Simulation summary

Ni4Co4N [I4/mmm] ([001] axis strained uniaxially by +2.4%) was studied in rev-vdW-DF2, where its magnetic moment equals 0.79 μB/atom.
Fe3Co3Pt2 [Fmmm] (-1.5% biaxial strain in the (010) plane) was studied in r²SCAN (remark: doubtful: it relaxed to a cell whose proportions differ from the given one's by over 8%), where its magnetic moment equals 1.96 μB/atom.
Within optB88-vdW, ScNiTlF6 [P312] is found to have a magnetic moment of 0.22 μB/atom.
NpH3 [P-3m1] (ε_biax = +1.2% in the (0001) plane) was studied in GGA-PBEsol, where its magnetic moment equals 0.00 μB/atom.
Within r²SCAN, Ni3PtCo2 [P3m1] (ε_biax = -1.2% in the (0001) plane) is found to have a magnetic moment of 1.03 μB/atom.
Co6N [P-31m] (moments aligned ferromagnetically) was studied in PBEsol+SOC, where its magnetic moment equals 1.14 μB/atom.
Within GGA-PBEsol, SnAlMn [P4/nmm] is found to have a magnetic moment of 0.65 μB/atom.
Cs2NaMnH6 [P-3m1] was studied in mBJ, where its magnetic moment equals 0.20 μB/atom.
Pt3Cr [P63/mmc] (90° spiral spin structure) was studied in GGA-PBEsol, where its magnetic moment equals 0.00 μB/atom. Measurements on Pt3Cr (Cu3Au type, Pm-3m) find a saturation moment per atom of 0.545 μB (0 K, ordered state).
Within SCAN+rVV10, CuCoTi4 [P4/mmm] is found to have a magnetic moment of 0.13 μB/atom.
Within v2-sregTM, Al2CuCo3 [P3m1] (at 3 gigapascals) is found to have a magnetic moment of 0.65 μB/atom.
Within TPSS, MnSrSb2 [P4/nmm] (ε_biax = +1.5% in the (001) plane) is found to have a magnetic moment of 0.00 μB/atom.
Heusler GaMnCo2 ([110] axis strained uniaxially by -1.6%) was studied in MGGAC, where its magnetic moment equals 1.10 μB/atom. In experiments on unstrained GaMnCo2 (L21 full Heusler (Cu2MnAl type), Fm-3m), the saturation moment per atom is 1.012 μB (magnetometry).
Within r²SCAN, Cu2USi2 [P4/nmm] is found to have a magnetic moment of 0.47 μB/atom. When Cu2USi2 (I4/mmm) is measured, the saturation moment per atom is 0.31 μB (single crystal, 4.2 K, magnetisation).
Within r²SCAN, VCr2CdO6 [R3] (R3 ordering, 38% unlike pairs) is found to have a magnetic moment of 0.70 μB/atom.
RuSn2TiBa4O12 [R-3m] was studied in HSE, where its magnetic moment equals 0.10 μB/atom.
Ba2FeF6 [I4/mmm] was studied in GGA-PBEsol, where its magnetic moment equals 0.44 μB/atom.
ZnCoSr2O2S2 [P3m1] was studied in HSE, where its magnetic moment equals 0.38 μB/atom.
C8H32B6CrO2 [P21/c] was studied in r²SCAN (remark: not the ground state; doubtful: the run may have ended in a false, metastable or unconverged electronic or spin state), where its magnetic moment equals 0.04 μB/atom.
Within v2-sregTM, H6VO3F3 [R3m] (at 3 gigapascals) is found to have a magnetic moment of 0.15 μB/atom.
Within r2SCAN-L, Pd3Co [Pmmn] (up-up-down-down spin configuration) is found to have a magnetic moment of 0.00 μB/atom. Experimentally, Pd3Co (alloy, Fm-3m) has a saturation moment per atom of 0.85 μB (magnetic induction).
Within rVV10, GaMn6Ge [P4/mmm] (remark: not the ground state) is found to have a magnetic moment of 1.23 μB/atom.
Within HSE, BiCrS2 [R-3m] is found to have a magnetic moment of 0.00 μB/atom.
Within vdW-DF, CoIrTi4 [P4/mmm] (shear strain of +3.6% between the [100] and [001] directions) is found to have a magnetic moment of 0.03 μB/atom.
Within GGA-PBEsol, Pt2RhFe5 [P3m1] is found to have a magnetic moment of 1.78 μB/atom.
Cr2OSBr2 [Pmmn] was studied in r2SCAN+rVV10, where its magnetic moment equals 1.00 μB/atom.
Within HSE, V3BaO8 [C2/m] (ε_biax = -1% in the (001) plane) is found to have a magnetic moment of 0.08 μB/atom.
Within r²SCAN, SnCoIrMn [F-43m] is found to have a magnetic moment of 1.28 μB/atom.
Within PBEsol+SOC, TiMnCo6 [P4/mmm] is found to have a magnetic moment of 0.03 μB/atom.
Within WC, FeCoAl [I4mm] is found to have a magnetic moment of 1.04 μB/atom.
IrFeHf2 [P4/mmm] was studied in MN15-L, where its magnetic moment equals 0.25 μB/atom.
Within r²SCAN, Mn4NiIr3 [I4/mmm] is found to have a magnetic moment of 2.13 μB/atom.